DFT results

[HSE06] Li2CO3 (space group Cc): calculated minimum direct energy gap = 7.06 eV [lab value: Li2CO3 (C2/c): optical gap = 7.5 eV (roughly, between 7.1 and 7.6 eV by the onset's assumed shape, at 295 K, by reflection electron energy loss spectroscopy)]
[HSE06+D3] NaPbIF2 (space group I4mm): calculated minimum direct energy gap = 4.08 eV, theoretical density = 6.22 g/cm3, E_hull (compound itself excluded from the hull) = 25 meV/atom
[HSE06] R8 Si (space group R-3): calculated minimum direct energy gap = 1.21 eV [lab value: Si (Fd-3m): smallest direct gap = 3.5 eV (approximate value)]
[PBE0] BeSO4 (space group Cc): calculated minimum direct energy gap = 9.65 eV, theoretical density = 2.38 g/cm3 [lab value: BeSO4 (tetragonal, I-4): density = 2.5 g/cm³ (298 K)]
[HSE06] Cs3GeF7 (space group Pm-3m): calculated minimum direct energy gap = 7.53 eV
[HSE06] Ba2ZnF6 (space group I4/mmm): calculated minimum direct energy gap = 8.16 eV
[HSEsol] Ba5Al16S29 (space group P1): calculated minimum direct energy gap = 3.69 eV, theoretical density = 2.99 g/cm3, E_hull (compound itself excluded from the hull) = 48 meV/atom
[HSEsol] MgIn2Te4 (space group I-4): calculated minimum direct energy gap = 2.02 eV, theoretical density = 5.25 g/cm3, E_hull (compound itself excluded from the hull) = -13 meV/atom [lab value: MgIn2Te4 (β-Cu2HgI4 type, I-42m): density = 5.39 g/cm³]